| Compound | Symmetry | System | Theory | Remark | Result | observed |
|---|---|---|---|---|---|---|
| cubic zirconium monophosphide | - | - | PBEsol | - | volume 17.9 Å³ per atom | volume = 18.30 Å³/atom (diffraction) |
| Rb2Sb2SSe3 | P1 | - | r²SCAN | - | static k value 16.1 | - |
| Cd2Hg4STe5 | P3m1 | - | PET-OMAD-S (machine-learned potential) | - | wavenumber of the lowest-lying optical phonon at the Brillouin zone centre (negative if imaginary) 12.17 cm-1 | - |
| cubic TiZn6Rh | No. 225 | - | r²SCAN | - | EPC constant λ 0.402; mean free path of electrons at 300 K 4.579 nm | - |
| rhombohedral Pb3Hg2Se2Te3 | No. 160 | - | TASK | - | density of electronic states g(E) within roughly 0.2 eV on either side of the Fermi level 0.200 states/eV per atom | - |
| trigonal ordered Cd0.75Hg0.25S0.75Te0.25 | No. 156 | - | PBEsol | without LO-TO splitting | highest-frequency Γ mode without LO–TO splitting 284 cm-1 | - |
| In4GeS3 | I4/mmm | +2% uniaxial strain along [100], other dimensions held | HSE12 | - | density of electronic states g(E) within roughly 0.2 eV on either side of the Fermi level 0.216 states/eV per atom; strain-induced change in total energy 2.929 meV per atom; uniaxial stress σ (positive in tension) 1.998 GPa | - |
| tetragonal Ti2Ru3Al | No. 123 | +3.6% biaxial strain in the (001) plane, other dimensions held | MS-B86bl | - | strain-induced change in total energy 53.75 meV per atom; mean biaxial stress (tension positive) 16.55 GPa | - |
| InPO4 | I-4 | - | HSE06 | - | theoretical band gap 5.28 eV | InPO4 (orthorhombic, Cmcm): band gap = 4.5 eV |
| orthorhombic boron nitride (BN) | No. 42 | - | rev-vdW-DF2 | without LO-TO splitting | highest-frequency Γ mode without LO–TO splitting 1342 cm-1 | BN (hexagonal, P63/mmc): highest zone-centre phonon = 1370 cm⁻¹ (Lorentz oscillator parameters from literature infrared data) |
| orthorhombic CaPbTi2O6 | No. 25 | - | PBEsol | - | volume 12.7 Å³ per atom | - |
| tetragonal Ta2VNi | No. 123 | - | vdW-DF3-opt1 | - | density of electronic states g(E) within roughly 0.2 eV on either side of the Fermi level 1.054 states/eV per atom; Fermi velocity averaged over the Fermi surface 3.207 10⁵ m/s | - |
| tetragonal CsLiZnS2 | No. 119 | - | r2SCAN+D3(BJ) | - | volume 22.5 Å³ per atom | - |
| tetragonal Ca2ScO3Cl | No. 129 | on the lattice of Sr2ScO3Cl | PBEsol | - | theoretical band gap 3.78 eV | - |
| orthorhombic CaZrNb2B8 | No. 71 | - | r²SCAN | without LO-TO splitting | highest-frequency Γ mode without LO–TO splitting 790 cm-1 | - |
| monoclinic ordered CdAs0.75P1.25 | No. 3 | - | LDA | - | K0 56 GPa | - |
| orthorhombic silver sesquioxide (Ag2O3) | No. 43 | +1.5% uniaxial strain along [001] | HSE06 | - | theoretical band gap 1.98 eV | - |
| monoclinic PtSeSO8 | No. 8 | +0.8% biaxial strain in the (010) plane | r2SCAN+D3(BJ) | - | volume 13.6 Å³ per atom | - |
| MgPbSi2Sb4 | I-4 | - | r²SCAN | doubtful: it relaxed to a cell whose proportions differ from the given one's by over 8% | theoretical band gap 0.00 eV | - |
| cubic WAl | No. 227 | - | HSEsol | - | density of electronic states g(E) within roughly 0.2 eV on either side of the Fermi level 0.148 states/eV per atom | - |
| tetragonal Ti2NiPd | No. 99 | - | PBEsol | - | wavenumber of the lowest-lying optical phonon at the Brillouin zone centre (negative if imaginary) 136.8 cm-1 | - |
| orthorhombic Ag2HgPbS2Te2 | No. 42 | - | PBEsol | - | density of electronic states g(E) within roughly 0.2 eV on either side of the Fermi level 0.410 states/eV per atom | - |
| beta-strontium carbodiimide | - | - | PBEsol | doubtful | lattice thermal conductivity (κxx + κyy + κzz)/3 at 300 K 7.373 W/(m K); phonon thermal conductivity perpendicular to the c-axis at 300 K 7.101 W/(m K); lattice thermal conductivity parallel to c (300 K) 7.916 W/(m K); mean κ_lat of the monoisotopic crystal at T = 300 K 7.393 W/(m K) | - |
| tetragonal InGa2P3 | No. 119 | - | r²SCAN | - | volume 22.0 Å³ per atom | - |